{"compound": "HfAgGa", "space_group": "#38", "method": "MS-B86bl", "V/N [Å^3/atom]": 17.7}
{"compound": "AgZn₂AlSe₂S₂", "space_group": "#42", "method": "LDA", "V/N [Å^3/atom]": 21.3}
{"compound": "CsHS", "space_group": "P21/m", "method": "BEEF-vdW", "V/N [Å^3/atom]": 33.4}
{"compound": "zinc blende indium nitride", "system": "uniaxially strained by -2.4% along [111]", "experimental value": "unstrained InN (P63mc): volume = 15.39 Å³/atom (diffraction)", "method": "PET-MAD-S 1.6+D3(BJ) (machine-learned potential)", "V/N [Å^3/atom]": 15.3}
{"compound": "CdHgSe2", "space_group": "Cm", "method": "PBEsol", "V/N [Å^3/atom]": 28.5}
{"compound": "ordered Al₁.₅In₀.₅S₂Se", "space_group": "#8", "method": "vdW-DF3-opt1", "V/N [Å^3/atom]": 25.3}
{"compound": "CaMgTi4O8", "space_group": "Amm2", "method": "HISS", "V/N [Å^3/atom]": 10.2}
{"compound": "CsMgBi", "space_group": "#129", "method": "PBEsol", "V/N [Å^3/atom]": 37.4}
{"compound": "La₂Fe₂AlSiC", "space_group": "#8", "method": "r²SCAN+rVV10", "V/N [Å^3/atom]": 18.1}
{"compound": "NbW", "space_group": "#227", "method": "r2SCAN", "V/N [Å^3/atom]": 16.8}
{"compound": "ordered MgSn₀.₅Ge₀.₅As₂", "space_group": "#82", "method": "PBEsol", "V/N [Å^3/atom]": 26.0}
{"compound": "Sr₂CdO₃", "space_group": "#71", "method": "r2SCAN", "V/N [Å^3/atom]": 15.8}
{"compound": "WRu₄Al₃", "space_group": "#139", "method": "LDA", "V/N [Å^3/atom]": 13.3}
{"compound": "InZnF₃", "space_group": "#221", "method": "r2SCAN", "V/N [Å^3/atom]": 14.0}
{"compound": "Ca₂OBrI", "space_group": "#12", "method": "r2SCAN", "V/N [Å^3/atom]": 28.3}
{"compound": "ZnSnTeO₆", "space_group": "#149", "method": "PBEsol", "V/N [Å^3/atom]": 11.7}